Computed values

r²SCAN+rVV10 run on caesium cyanide (space group R3m) finished: average volume per atom = 24.3 Å^3/atom
r²SCAN+rVV10 run on AlCH (space group P4/nmm) finished: average volume per atom = 10.8 Å^3/atom
r²SCAN+rVV10 run on Rb2TeBr4 (space group P4/mmm) finished: average volume per atom = 38.2 Å^3/atom
r²SCAN+rVV10 run on Hg5As2I4 (space group P21) finished: average volume per atom = 34.1 Å^3/atom
r²SCAN+rVV10 run on ordered Na0.25Li0.75I (space group Pca21) finished: average volume per atom = 34.5 Å^3/atom
rev-vdW-DF2 run on Zr2LiN2Br2 (space group R-3m) finished: average volume per atom = 17.3 Å^3/atom
r²SCAN run on niobium silicide (Nb2Si) (space group I4/mcm) finished: average volume per atom = 16.3 Å^3/atom
r²SCAN run on Rh6YSi3P (space group P-6m2) finished: average volume per atom = 14.3 Å^3/atom
r²SCAN+rVV10 run on LiAcSb2Se (space group P21/m) finished: average volume per atom = 27.0 Å^3/atom
PBE run on YAuSi (space group P63/mmc) finished: average volume per atom = 20.9 Å^3/atom; vs experiment: YAuSi (P63mc): volume 20.03 Å³/atom (diffraction)
r²SCAN run on cesium zinc fluoride (Cs2ZnF4) (space group Pnma) finished: average volume per atom = 21.6 Å^3/atom
r²SCAN run on Li6BaPd intermetallic (space group Cm) finished: average volume per atom = 24.4 Å^3/atom
r²SCAN run on K3AsSeS3 (space group R3c) finished: average volume per atom = 29.4 Å^3/atom
PBEsol run on ScOsIr6 intermetallic (space group Fm-3m) finished: average volume per atom = 14.3 Å^3/atom
r²SCAN+rVV10 run on YPd2Bi (space group Fm-3m) finished: average volume per atom = 20.2 Å^3/atom
r²SCAN+rVV10 run on barium fluorotitanate (space group R-3m) finished: average volume per atom = 14.0 Å^3/atom